Computed values

At the PET-OMat-S (machine-learned potential) level, Nb4Se8V [P6_3/mmc] shows an atomic volume of 20.9 A^3/atom.

At the PET-OMAD-S (machine-learned potential) level, Al2InP3 [I-4m2] shows an atomic volume of 22.0 A^3/atom.

At the PET-MAD-S 1.6+D3(BJ) (machine-learned potential) level, As3NbPTa3 [C2] ((001)-plane biaxial strain: +2.4%) shows an atomic volume of 17.4 A^3/atom.

According to PET-OMat-S (machine-learned potential), Ta2NbN3 [Pmc21] has an atomic volume of 11.6 A^3/atom.

At the SevenNet-l3i5 (machine-learned potential) level, Hf4Co7Ge6 [Im-3m] shows an atomic volume of 14.2 A^3/atom.

According to optB88-vdW, WZ indium(III) arsenide has an atomic volume of 30.0 A^3/atom. Experiment gives InAs (F-43m) a volume of 27.79 Å³/atom (diffraction).

According to LAK, B-niobia [C2/c] has an atomic volume of 12.6 A^3/atom. As measured, Nb2O5 (C2/c) has a volume of 11.91 Å³/atom (diffraction).

At the DFT (PBEsol) level, GeSn3Te4 [R3m] ((10-10)-plane biaxial strain: -1.2%) shows an atomic volume of 29.6 A^3/atom.

According to r2SCAN+D3(BJ), Cd3S2Se [Imm2] has an atomic volume of 26.1 A^3/atom.

At the DFT (PBE) level, beta-NaFeO2-type magnesium silicon nitride (uniaxial strain ε = +1% along [100]) shows an atomic volume of 10.9 A^3/atom.

According to CHGNet 0.3.0 (machine-learned potential), t-hafnium dioxide ((001)-plane biaxial strain: +1%) has an atomic volume of 11.5 A^3/atom. Measurements on unstrained HfO2 (P21/c) find a volume of 11.53 Å³/atom (diffraction).

At the MACE-MPA-0 (machine-learned potential) level, Cd6SeTe5 [P3m1] shows an atomic volume of 35.8 A^3/atom.